Calculated properties

crystal	symmetry	system	method	remark	result	measured
Co4Ag	I4/m	(001)-plane biaxial strain: -3%	DFT-PBEsol	-	energy relative to the unstrained cell 15.31 meV/atom; mean in-plane stress, positive in tension -7.537 GPa	-
Sc2LaO4	Cmcm	-	vdW-DF-cx	doubtful: it includes the strain energy of another functional's geometry	formation energy -3.63 eV per atom	-
SnSi3	P-4m2	on the lattice of GeSi3	DFT (LDA)	-	density of states within about 0.2 eV of the Fermi level 0.055 states/eV per atom	-
MnBa2B2O6	C2/m	antiferromagnetic order between adjacent (110) planes	DFT-HSE06	-	calculated band gap 5.15 eV	-
quartz-type GeO2	-	uniaxially strained by -3% along [0001]	rigid-ion Morse (force field)	-	volume 16.1 Å³ per atom	unstrained GeO2 (P3221): volume = 13.53 Å³/atom (diffraction)
Al5Cr2V2	Immm	(001)-plane biaxial strain: +1%	DFT-PBEsol	-	lattice constant a 3.731 Å; lattice constant b 8.194 Å; lattice constant c 8.233 Å; density 4.497 g/cm³; mean distance to the nearest neighbour 2.590 Å; shortest distance from V to its first shell of neighbours 2.425 Å	-
Cu4CdCaO6	Pmm2	-	GAM	doubtful: it includes the strain energy of another functional's geometry	formation energy -0.76 eV per atom	-
Al2MnGe	P63/mmc	keeping the MnAl2Si lattice	DFT-PBEsol	-	density of states within about 0.2 eV of the Fermi level 0.391 states/eV per atom	-
SnSrF6	R-3	-	GAM	-	volume 21.5 Å³ per atom	-
ZrICl	P-1	-	HSE06+D3	-	density 5.047 g/cm³; mean distance to the nearest neighbour 2.710 Å; lattice constant a 6.967 Å; lattice constant b 7.370 Å; lattice constant c 7.853 Å	-
MoCr3Al2C2	P3m1	-	DFT (LDA)	-	formation energy -0.22 eV per atom	-
V3C	Pmmn	-	DFT-r2SCAN	-	density 5.922 g/cm³; mean distance to the nearest neighbour 1.995 Å; lattice constant a 4.189 Å; lattice constant b 7.877 Å; lattice constant c 2.801 Å; shortest distance from V to another atom 1.960 Å	-
Sc2MoO6	I-42m	-	PET-OMat-S (machine-learned potential)	-	elastic constant C44 47.66 GPa; Poisson's ratio (Hill average) 0.332; longitudinal speed of sound in a polycrystal 7.144 km/s; transverse speed of sound in a polycrystal 3.580 km/s; elastic Debye temperature 516.4 K	-
CuMo2Al3	P4/mmm	-	DFT-HSE06	-	volume 14.9 Å³ per atom	-
VNbO4	Cmm2	spins 120° spiral	DFT-PBEsol	-	net magnetic moment 0.00 μB per atom	-
CrMn2B6	P6/mmm	-	rSCAN	-	net magnetic moment 0.84 μB per atom	-